Calculated properties

formula	symmetry	case	theory	remark	calculated band-gap energy [eV]	expt.
SSb2SeTe	R3m	(0001) plane strained biaxially by -0.75%	r2SCAN+rVV10	-	0.57	-
HfO8PbSi2	Imm2	pressurized to 5 GPa	HSE06@PBE	-	3.34	-
rock-salt germanium monosulfide	-	-	LDA (VWN)+SOC	doubtful: so small a gap may close between the k-points	0.06	GeS (Pnma): band gap = 1.59 eV (single crystal, room-temperature absorption)
BaZrO3 (barium zirconate)	I4/mcm	-	DFT-LDA	-	3.10	BaZrO3 (cubic perovskite, Pm-3m): band gap = 5.3 eV
fcc platinum	-	pressurized to 6 GPa	DFT (PBE)	-	0.00	Pt (Fm-3m) at ambient pressure: band gap = 0 eV (a metal, no gap)
ordered Hg0.5Zn0.5S	R3m	-	HSE06 hybrid DFT	-	1.48	-
ZrSiO4 (zirconium silicate)	P63mc	-	HSE06@PBE	-	6.49	ZrSiO4 (phase not stated): band gap = 6.5 eV
strontium hafnium nickel silicide (SrHfNi4Si4)	C2/m	biaxially strained by +3% in the (010) plane, cell otherwise fixed	DFT (PBEsol)	-	0.00	-
MoNbSe2Te2	-	isolated sheet, +1.5% equibiaxial in-plane strain	r2SCAN+rVV10	-	0.00	-
niobium tungsten hafnium germanide (NbWHf2Ge8)	Pmmm	same cell size and shape as NbWMo2Ge8	AM05	-	0.00	-
lead hafnium hydride (PbHfH6)	C2/m	same cell size and shape as CaHfH6	DFT-LDA	-	0.00	-
ordered Mg0.5Zn0.5Te	P3m1	biaxially strained by +2% in the (0001) plane, cell otherwise fixed	DFT-LDA	-	1.14	-